Computed values

Crystal  Space group  Case  Theory  Remark  Computed band gap [eV]  experimental value
Hg₂SiO₄  Fddd  -  HSE06  -  3.23  -
RbCsO  R-3m  -  HSE06  -  1.67  -
NbOBrF2  Cm  -  HSE06  -  2.96  -
AgTl₂BSe₄  P-1  -  HSE06  -  0.66  -
PbLuO2Br  Cmcm  -  DD-r2SCANH with spin-orbit coupling  -  3.92  -
half-Heusler HfIrSb  F-43m  -  HSE06  -  1.66  -
Sn₂AlNaS₆  Fdd2  -  HSE06  -  3.22  -
Ac₄C₂Cl₅  C2/m  -  r²SCAN  -  0.00  -
Be2(BO3)F  R32  -  DD-r2SCANH  -  11.06  -
FeF₃  P6₃22  -  r²SCAN  -  2.83  -
ZnSiP₂  Pna2₁  -  HSEsol  -  2.12  ZnSiP2 (chalcopyrite, I-42d): band gap = 2.07 eV (298 K, pseudodirect, possibly indirect)
CrNbH₇  C2/c  -  r²SCAN  -  0.32  -
NiZnO₂  P4/mmm  -  r2SCAN+U  -  2.04  -
Ag2SrSiTe4  I-42m  -  HSE06  -  0.57  -
SnRhV  F-43m  -  r²SCAN  -  0.63  -
Cs2Cr3S4  Fmm2  -  PBE  -  0.40  -
TaLi₃S₄  P-43m  -  HSE06  -  4.24  -
Cs₅S₂Cl  P2₁/c  -  HSE06  -  3.05  -
Sr₂C₄O₄N₄  P1  -  r2SCAN+rVV10  -  2.74  -
C7H12N2Cl2  Cmcm  -  HSE06+D3  -  4.80  -
Nd₃C₁₈Se₂F₅  P1  -  r2SCAN+rVV10  4f levels left out  0.22  -
Al₂Zn₃Te₆  P31m  -  HSEsol  -  2.44  -
SiO₅S  I422  start: r²SCAN  GW (G₀W₀@r2SCAN)  -  10.05  -
PtO2  I4/m  -  HSE06+D3  -  2.29  PtO2 (P-3m1): band gap = 1.8 eV (nanostructure, quoted from Jin et al.)
Au₂PdCl₄  P-1  -  r2SCAN+rVV10  -  0.85  -
MnInO3  Pnma  -  r2SCAN+rVV10  -  0.00  -
Cd₃Ca₂GeP₂  P6₃/mmc  -  r²SCAN  -  0.00  -
TaSiI₃Cl₅  Pm  -  r2SCAN+rVV10  -  1.54  -
hexagonal close-packed Ge  -  -  r²SCAN  -  0.00  -
YRbS₂  P-6m2  -  HSE06  -  3.40  YRbS2 (R-3m): optical gap = 4.04 eV (at room temperature, from photoluminescence excitation spectra, on an Eu-doped single crystal)
AlSi₄C₄N  I-4  -  r2SCANh  -  2.60  -
K2NaInBr4  P4/mmm  -  HSE06  -  2.36  -